Computed values

Calculations on CaAgI₃ in C2/m with r2SCAN+rVV10 yield a mean atomic volume of 37 Å³ per atom.

Calculations on Ga₂HfTe₄ in R3̄m with r²SCAN yield a mean atomic volume of 32 Å³ per atom.

Calculations on PtBrCl in Cm with r2SCAN+D4 yield a mean atomic volume of 25 Å³ per atom.

With r²SCAN, we obtain for Ca₂BN₂F in Pnma a mean atomic volume of 14 Å³ per atom. In the lab, it shows a volume of 13.91 Å³/atom (diffraction).

Calculations on Rb2LiPO4 in Cmc21 with r²SCAN yield a mean atomic volume of 16 Å³ per atom. In experiments on it, the volume is 15.45 Å³/atom (296 K, diffraction).

Calculations on La₃Ni₂Si₂B₁₂ in I4/mmm with r²SCAN yield a mean atomic volume of 12 Å³ per atom.

With r²SCAN, we obtain for WMn₄SiB₂ in I4/mcm a mean atomic volume of 11 Å³ per atom.

Calculations on CuVF₈ in P1̄ with r2SCAN+U yield a mean atomic volume of 13 Å³ per atom.